{"compound": "CdAuKTe₂", "space_group": "P2/c", "method": "r²SCAN", "average volume per atom [Å3/atom]": 35.0}
{"compound": "C₆H₅FN₂", "space_group": "P1̄", "method": "LDA", "remark": "doubtful: it includes the strain energy of another functional's geometry", "formation enthalpy [eV atom⁻¹]": -0.25}
{"compound": "Fe₂Ti₅Ta", "space_group": "P4̄m2", "method": "r²SCAN", "formation enthalpy [eV atom⁻¹]": 0.11}
{"compound": "Al₃CuCo₂", "space_group": "P4/mmm", "method": "BEEF-vdW", "DOS within ~0.2 eV of EF [states/eV per atom]": 0.441}
{"compound": "ordered Sn₀.₅Ge₀.₂₅Si₀.₂₅O₂", "space_group": "I4̄", "method": "MS2", "remark": "doubtful", "orientationally averaged effective hole mass (harmonic average) [mₑ]": 6.818}
{"compound": "ordered Sb₂AsTe₀.₅S₁.₅", "space_group": "Cm", "method": "HSE06+D3", "calculated bandgap energy [eV]": 0.58}
{"compound": "C₇H₁₀O₅", "space_group": "P1", "system": "pressure: 3 GPa", "method": "r²SCAN+D3(BJ)", "average volume per atom [Å3/atom]": 7.2, "experiment": "C7H10O5 (P1) at ambient pressure: volume = 8.71 Å³/atom (100 K, diffraction)"}
{"compound": "ordered HgS₀.₂₅Se₀.₅Te₀.₂₅", "space_group": "R3m", "method": "N12", "average volume per atom [Å3/atom]": 30.0}
{"compound": "Lu₂S₂Te", "space_group": "Immm", "method": "PET-OMat-S (machine-learned potential)", "bulk elastic modulus [GPa]": 49}
{"compound": "Ga₂MgSiN₄", "space_group": "I4̄2m", "method": "SevenNet-0 (machine-learned potential)", "formation enthalpy [eV atom⁻¹]": -0.86}
{"compound": "Al₃CuCo₃", "space_group": "R3m", "method": "LDA", "calculated bandgap energy [eV]": 0.00}
{"compound": "AgBC₄N₄", "space_group": "P4̄3m", "system": "uniaxial strain ∥ [001]: -1.6%", "method": "r²SCAN", "calculated bandgap energy [eV]": 4.50}